{"formula": "Li2TaNbO6", "sg": "R-3", "case": "+1.2% biaxial strain in the (0001) plane", "xc": "MACE-MPA-0 (machine-learned potential)", "E_strain [meV atom⁻¹]": 2.422, "average in-plane stress (tensile positive) [GPa]": 2.881}
{"formula": "GaInO3", "sg": "C2/m", "xc": "DFT (PBEsol)", "volume [Å^3/atom]": 11.5, "lab value": "GaInO3 (P63/mmc): volume 11.42 Å³/atom (diffraction)"}
{"formula": "Al1 Bi1 Mg14", "sg": "#187", "xc": "DFT (PBE)", "density of electronic states g(E) within roughly 0.4 eV on either side of the Fermi level [states/eV per atom]": 0.418}
{"formula": "18R-zinc sulfide", "case": "+1% isotropic strain within the (0001) plane", "xc": "DFT (PBE)", "unit cell dimension a [Å]": 3.888, "length of lattice vector c [Å]": 56.32, "density [g/cc]": 3.950, "mean nearest-neighbour distance [Å]": 2.362, "minimum first-shell distance around S [Å]": 2.360, "distance from sulfur to the furthest atom in its first coordination sphere [Å]": 2.373, "lab value": "unstrained ZnS (21R, R3m): a = 3.82, c = 65.52 Å; unstrained ZnS (phase not stated): density 4 g/cm³"}
{"formula": "carbon", "sg": "#227", "case": "+2% equibiaxial strain in (001), other strain components zero", "xc": "CHGNet 0.3.0 (machine-learned potential)", "lowest optical phonon frequency at Γ (imaginary shown as negative) [cm-1]": 982.3}
{"formula": "W2Re", "sg": "Fmmm", "case": "-1% biaxial strain in the (001) plane", "xc": "DFT (PBEsol)", "distance from rhenium to the furthest atom in its first coordination sphere [Å]": 2.706, "out-of-plane strain normal to (001) [%]": 0.877}
{"formula": "ordered Sc0.25In0.5Ga0.25N", "sg": "#65", "case": "+2.4% equibiaxial strain in (001), other strain components zero", "xc": "CHGNet 0.3.0+D3(BJ) (machine-learned potential)", "E_strain [meV atom⁻¹]": 11.34, "average in-plane stress (tensile positive) [GPa]": 5.877}
{"formula": "ordered Ge0.5Si0.5O2", "sg": "#186", "xc": "AM05", "calculated lowest direct band-gap energy E_dir [eV]": 4.362}
{"formula": "ZrSi", "sg": "Cmmm", "case": "on the lattice of TiSi", "xc": "DFT (PBE)", "density of electronic states g(E) within roughly 0.2 eV on either side of the Fermi level [states/eV per atom]": 0.341, "Voigt–Reuss–Hill shear modulus [GPa]": 97.67, "isotropic Young's modulus in the Voigt–Reuss–Hill (VRH) scheme [GPa]": 259.3, "VRH Poisson's ratio": 0.328, "polycrystalline P-wave velocity [km s⁻¹]": 7.494, "transverse acoustic velocity vT in polycrystalline form [km s⁻¹]": 3.795}
{"formula": "ordered In0.625Al0.375P0.875As0.125", "sg": "#8", "case": "-1.5% isotropic strain within the (001) plane", "xc": "DFT (PBEsol)", "E_strain [meV atom⁻¹]": 3.436, "average in-plane stress (tensile positive) [GPa]": -1.554}
{"formula": "Mo1 Ta2 W2", "sg": "#107", "xc": "DFT (PBE)", "volume [Å^3/atom]": 16.8}
{"formula": "Re1 S6 Sn2", "sg": "#164", "xc": "DFT-LDA", "remark": "doubtful: it includes the strain energy of another functional's geometry", "ΔEf [eV/atom]": -0.37}